Calculated properties

r2SCAN gives As1 B2 Nb1 Ta2 [No. 38] a volume of 14 Å³/atom.

SG4 gives Hg2 Pt1 Zn3 [No. 123] a volume of 17 Å³/atom.

r2SCAN+SOC predicts that Bi1 Ca2 P2 Sb1 Sr2 Zn2 [No. 8] has a volume of 27 Å³/atom.

HISS gives La2NiZn [Amm2] a volume of 26 Å³/atom.

PET-MAD-S 1.6 (machine-learned potential) gives B6 Nb1 W2 [No. 166] a volume of 9 Å³/atom.

LDA predicts that ordered SnS₀.₂₅Se₀.₇₅ [No. 166] (uniaxially strained by -3.6% along [11̄00]) has a volume of 25 Å³/atom.

PET-OMat-S (machine-learned potential) gives Lu2 O7 Si2 [No. 12] (under 8 GPa pressure) a volume of 12 Å³/atom. In the lab, Lu2 O7 Si2 (C2/m) at ambient pressure shows a volume of 12.51 Å³/atom (293 K, diffraction).

MACE-MPA-0 (machine-learned potential) predicts that As1 P1 Zn1 [No. 24] has a volume of 21 Å³/atom.

PET-OMAD-S (machine-learned potential) predicts that Ga6 In1 P7 [No. 160] (under 4 GPa pressure) has a volume of 20 Å³/atom.

PET-OMat-S (machine-learned potential) gives Al1 Ge1 Si6 [No. 146] a volume of 19 Å³/atom.

HSE06 predicts that Ag1 Ga2 Pd1 Ti2 [No. 187] (under 12 GPa pressure) has a volume of 15 Å³/atom.

PET-MAD-S 1.6 (machine-learned potential) gives K3 O4 V1 [No. 121] a volume of 20 Å³/atom. When K3 O4 V1 (I-42m) is measured, the volume is 17.82 Å³/atom (diffraction).

HSE06 predicts that rock salt AlSb [No. 225] has a volume of 23 Å³/atom. When AlSb (F-43m) is measured, the volume is 28.86 Å³/atom (diffraction).

r2SCAN predicts that As2 Ni1 Sr1 Ti1 [No. 119] has a volume of 20 Å³/atom.

r2SCAN gives KIO3 [Pmn21] a volume of 18 Å³/atom. Experiment gives KIO3 (P1) a volume of 17.78 Å³/atom (diffraction).

PET-MAD-S 1.6 (machine-learned potential) predicts that Al2 N1 P1 [No. 31] (+1% equibiaxial strain in (001)) has a volume of 15 Å³/atom.